Ga5AlAs6 in P3m1, -0.8% uniaxial strain along [1-100] by PBE -> lattice parameter along the a axis 4.054 angstrom, c-axis lattice parameter 19.97 angstrom, density 4.796 g/cm3, mean NN distance 2.486 angstrom, shortest Al–neighbor distance in the first coordination shell 2.479 angstrom, distance from aluminum to the furthest atom in its first coordination sphere 2.485 angstrom
Zr3Ag3Cd2 in Pmm2 by PBEsol -> calculated band-gap energy 0.0 eV
In5BSbPAs4 in Pm by PBE -> formation enthalpy 0.0 eV/atom
SnO in Cmce, started as Cmc21 by LDA (remark: doubtful: it includes the strain energy of another functional's geometry) -> relative energy vs. the Cmce polymorph -0.020 meV per atom
Ta2Nb2CN3 in P-6m2, +1.6% biaxial strain in the (0001) plane by PBE -> V/N 11 Å^3/atom
Mg2Pb in Fm-3m, +1.5% biaxial strain in the (001) plane by PBEsol -> strain energy per atom 2.961 meV per atom, average in-plane stress (tensile positive) 1.049 GPa
ZrWO4 in Pc by PET-OMat-S (machine-learned potential) -> wavenumber of the lowest-lying optical phonon at the Brillouin zone centre (negative if imaginary) 93.05 cm^-1
ordered Ga0.8Al0.2As in I-4, -2.4% biaxial strain in the (001) plane by HSE06 -> calculated band-gap energy 1.7 eV [experiment: Ga0.8Al0.2As (alloy, F-43m): band gap = 1.76 eV (film, low temperature, -400 mV bias, photocurrent onset)]
ordered Hf0.5Zr0.5Se2 in P-3m1, +2.25% biaxial strain in the (0001) plane, other dimensions held by HSE06@PBE -> calculated band-gap energy 1.1 eV
B1 CsF, at 1 GPa by LDA -> hole effective mass (harmonic mean over directions) 1.683 m0
ordered W0.75Mo0.25S2 in P-6m2, -4.5% biaxial strain in the (0001) plane by PBE+D3(BJ) -> V/N 16 Å^3/atom
ZrNi4Zn in F-43m, +1.6% uniaxial strain along [001] by LDA -> calculated band-gap energy 0.0 eV
2H-AlN, +1.5% biaxial strain in the (0001) plane by PBE -> wavenumber of the lowest-lying optical phonon at the Brillouin zone centre (negative if imaginary) 242.2 cm^-1, orientationally averaged electronic relative permittivity ε_r,∞ 4.587 [experiment: unstrained AlN (P63mc): electronic permittivity = 4.6]
PtNiGe2 in Pmn2_1, +1% uniaxial strain along [001] by PET-OMat-S (machine-learned potential) -> V/N 16 Å^3/atom
Sc2InAlO6 in R3, +2% biaxial strain in the (0001) plane by SevenNet-0 (machine-learned potential) -> V/N 12 Å^3/atom
BaSrTi2O6 in P4/mmm, +2.4% uniaxial strain along [100], other dimensions held by PET-OMAD-S (machine-learned potential) -> strain energy per atom 6.792 meV per atom, tension-positive uniaxial stress 7.277 GPa
half-Heusler NiMnSb, at 10 GPa by PBE -> electronic density of states near the Fermi level (within about 0.2 eV) 0.259 states/eV per atom, average Fermi velocity 7.724 10⁵ m/s, spin polarization P close to the Fermi level 69.74 %, largest local spin magnetic moment μ_spin 3.462 μ_B [experiment: NiMnSb (F-43m) at ambient pressure: ordered moment = 3.85 μB (for Mn, XMCD sum rules)]
FeNiO2 in C2/m, -1% uniaxial strain along [010] by PBEsol (remark: doubtful: the average over energy may be far from the value at the Fermi level itself, and can even change the other way) -> electronic density of states near the Fermi level (within about 0.4 eV) 0.716 states/eV per atom
NaSn3 in Pm-3m, -1.2% uniaxial strain along [001] by PBE -> electronic density of states near the Fermi level (within about 0.2 eV) 0.431 states/eV per atom
SnSSe, free-standing 2D crystal by PBE -> EA 5.3 eV
TlPbI3 in Pm-3m, at 2 GPa by HSE06 -> calculated minimum direct energy gap 0.852 eV [experiment: TlPbI3 (Cmcm) at ambient pressure: band gap = 2.3 eV]
Cu3In2ScO6 in P-3m1 by WC -> electron effective mass m* 0.51 m0
RbCr4F13 in I-4 by PBE+U -> formation enthalpy -2.9 eV/atom
cubic PbTiO3 in Pm-3m by PBE -> density 8.059 g/cm3, mean NN distance 2.148 angstrom, lattice parameter along the a axis 3.967 angstrom, mean distance between the lead site and the 12 closest atoms 2.805 angstrom [experiment: a = 3.97 Å (cubic); PbTiO3 (P4mm): density = 7.9 g/cm³ (single crystal)]
Cu7Ni in Fm-3m, -0.8% biaxial strain in the (001) plane by EAM (force field) -> strain energy per atom 0.673 meV per atom, average in-plane stress (tensile positive) -1.171 GPa
NaCsNbSe2 in P3m1 by PET-OMat-S (machine-learned potential) (remark: without LO-TO splitting) -> ω_max(Γ) 238 cm^-1
GaAlPAs in Pmm2 by PBE0@PBE -> calculated band-gap energy 2.5 eV
ordered In0.625Ga0.375S in C2 by PBEsol -> calculated band-gap energy 0.3 eV
CoNiAl2 in Cmmm, +0.5% biaxial strain in the (001) plane by PBEsol -> V/N 12 Å^3/atom
AuAgGa4 in Pmn21 by PBE+D4 (remark: doubtful: the average over energy may be far from the value at the Fermi level itself, and can even change the other way) -> electronic density of states near the Fermi level (within about 0.4 eV) 0.328 states/eV per atom
CaF2-type PtAl2 by PBEsol -> V/N 17 Å^3/atom [experiment: volume = 17.20 Å³/atom (diffraction)]
CSiO4 in P2_1 by PBE -> V/N 10 Å^3/atom